DFT results

1. ε-tellurium tetraiodide: r2SCAN+D4 volume 43.4 Å³/atom
2. cubic thallium manganese chloride: AM05 rigidity modulus μ of the isotropic aggregate 17.1 GPa, E$_{iso}$ 44.3 GPa, aggregate Poisson's ratio 0.293, C$_{11}$ 60.0 GPa, C$_{12}$ 23.6 GPa, C$_{13}$ 23.6 GPa
3. cubic strontium titanate: revPBE+D3 (remark: without LO-TO splitting) highest Γ-point phonon frequency 531 cm^-1 [lab value: highest zone-centre phonon = 546 cm⁻¹ (cubic perovskite, earlier experimental reports)]
4. 211 MAX phase Ti$_{2}$AlC: revPBE a-axis length 3.081 Å, unit cell dimension c 13.820 Å [lab value: a = 3.04, c = 13.6 Å (powder, XRD)]
5. villiaumite (sodium fluoride): BEEF-vdW formation enthalpy -2.87 eV atom⁻¹ [lab value: formation enthalpy = -576.5 kJ/mol (rocksalt, 298 K)]
6. RbY(TeO$_{3}$)$_{2}$ (space group No. 62): LDA formation enthalpy -2.13 eV atom⁻¹
7. chalcopyrite manganese germanium diphosphide: GGA-PBE volume 20.4 Å³/atom
8. Ca(OH)$_{2}$ (calcium hydroxide) (space group No. 164): BEEF-vdW, Reuss's bound, as under hydrostatic pressure bulk modulus K 17 GPa [lab value: bulk modulus = 33 GPa]
9. Na$_{2}$W$_{2}$O$_{7}$ (sodium ditungstate) (space group No. 64): BLYP formation enthalpy -2.37 eV atom⁻¹ [lab value: formation enthalpy = -574.8 kcal/mol (298 K)]
10. zinc-blende CdSe (space group F-43m): r2SCAN0 a-axis length 6.111 Å [lab value: a = 6.05 Å (cubic, 300 K)]
11. chalcopyrite silver aluminum telluride: optB88-vdW volume 31.2 Å³/atom [lab value: volume = 29.31 Å³/atom (diffraction)]
12. wurtzite GaN (space group P63mc): MS2 bulk modulus K 192 GPa [lab value: bulk modulus = 188 GPa (hexagonal)]
13. monoclinic KClO3 (space group P21/m): r2SCAN+D3 volume 16.5 Å³/atom [lab value: volume = 17.05 Å³/atom (diffraction)]
14. α-lanthanum: BLYP spin moment at the La site 0.00 μB
15. rock-salt calcium selenide: r2SCAN+D3 rigidity modulus μ of the isotropic aggregate 37.7 GPa, E$_{iso}$ 91.9 GPa, aggregate Poisson's ratio 0.217, C$_{11}$ 125 GPa, C$_{12}$ 18.9 GPa, C$_{13}$ 18.9 GPa
16. β-sodium borohydride (space group No. 137): r2SCAN+D4 rigidity modulus μ of the isotropic aggregate 13.1 GPa, E$_{iso}$ 32.9 GPa, aggregate Poisson's ratio 0.259